Calculated properties

Compound & Symmetry & System & Method & Remark & Result & measured \\
\hline
hexagonal MgCr6Al2GaAs3 & P-6m2, #187 & +1% equibiaxial strain in (0001) & PBE & - & electronic density of states near the Fermi level (within about 0.4 eV) 0.745 states/eV per atom; strain energy 3.009 meV atom⁻¹; average in-plane stress (σ_xx + σ_yy)/2 (tensile > 0) 3.409 GPa & - \\
hexagonal Ta2Nb2MoRuN6 & P-6, #174 & - & r2SCAN & - & electronic density of states near the Fermi level (within about 0.4 eV) 0.558 states/eV per atom & - \\
hexagonal Sc5Si3 & P6_3/mcm, #193 & keeping the Sc5Ge3 lattice & optB88-vdW & - & electronic density of states near the Fermi level (within about 0.4 eV) 0.730 states/eV per atom & - \\
monoclinic FeZn13 & C2/m, #12 & -0.8% equibiaxial strain in (001) & PBEsol & - & electronic density of states near the Fermi level (within about 0.4 eV) 0.285 states/eV per atom; average in-plane stress (σ_xx + σ_yy)/2 (tensile > 0) -1.574 GPa & - \\
trigonal Nb5MoC3O3 & P3m1, #156 & keeping the Nb5MoC3N3 lattice & r2SCAN & - & electronic density of states near the Fermi level (within about 0.4 eV) 0.433 states/eV per atom & - \\
rhombohedral TaWC2 & R-3m, #166 & - & PW91 & - & electronic density of states near the Fermi level (within about 0.4 eV) 0.408 states/eV per atom & - \\
monoclinic Ni2PAsS2 & P2_1, #4 & +2% (001) biaxial strain, out-of-plane dimension fixed & PBE & - & electronic density of states near the Fermi level (within about 0.4 eV) 0.521 states/eV per atom; strain energy 9.191 meV atom⁻¹; average in-plane stress (σ_xx + σ_yy)/2 (tensile > 0) 4.766 GPa & - \\
hexagonal SrHfZn6Ge3 & P-6, #174 & - & BLYP & - & electronic density of states near the Fermi level (within about 0.4 eV) 0.307 states/eV per atom & - \\
LaCo5 & Cccm & -3.6% uniaxial strain along [010] & LDA & doubtful & electronic density of states near the Fermi level (within about 0.4 eV) 1.532 states/eV per atom; spin polarisation near the Fermi level -46.13 % & - \\
Ga3As2Sb & P2/m & on the lattice of In3As2Sb & PBEsol & - & electronic density of states near the Fermi level (within about 0.4 eV) 0.484 states/eV per atom & - \\
monoclinic Zr6CB5 & C2/m, #12 & - & PBE & - & electronic density of states near the Fermi level (within about 0.4 eV) 0.488 states/eV per atom & - \\
beta-disilver telluride & P2_1/c, #14 & shear strain of +1.5% between the [010] and [100] directions & PBE & doubtful & electronic density of states near the Fermi level (within about 0.4 eV) 0.079 states/eV per atom & - \\
hexagonal YMn6Sn6 (Y166) & P6/mmm, #191 & +1.2% uniaxial deformation along [0001] & PW91 & - & electronic density of states near the Fermi level (within about 0.4 eV) 0.604 states/eV per atom; spin polarisation near the Fermi level -18.50 %; largest on-site spin moment 2.357 μB & unstrained YMn6Sn6 (P6/mmm): ordered moment 2.15 μB (for Mn, roughly, at 2 K, by neutron diffraction) \\
monoclinic ZrTiSn2Te8 & P2/m, #10 & - & r2SCAN+rVV10 & - & electronic density of states near the Fermi level (within about 0.4 eV) 0.469 states/eV per atom & - \\
Chevrel-phase Mo6SnS8 & - & -1.6% uniaxial deformation along [0001] & GFN1-xTB (tight binding) & - & electronic density of states near the Fermi level (within about 0.4 eV) 0.606 states/eV per atom; strain energy 2.779 meV atom⁻¹; uniaxial stress (+ tensile, − compressive) -2.911 GPa & - \\
trigonal Mo3ReS6Se2 & P3m1, #156 & shear strain of +1.5% between the [1-100] and [11-20] directions & r2SCAN+D3(BJ) & - & electronic density of states near the Fermi level (within about 0.4 eV) 0.235 states/eV per atom; strain energy 0.952 meV atom⁻¹; tangential stress 1.111 GPa & - \\